r²SCAN+U predicts that triclinic CaFeVP<sub>4</sub>O<sub>14</sub> [P1] has a volume per atom of 12.6 Å³/atom.
HSE06 predicts that tetragonal GaZn<sub>2</sub>CuS<sub>4</sub> [I-4] has a volume per atom of 19.4 Å³/atom. Experimentally, GaZn2CuS4 (I-42m) has a volume of 19.03 Å³/atom (299 K, diffraction).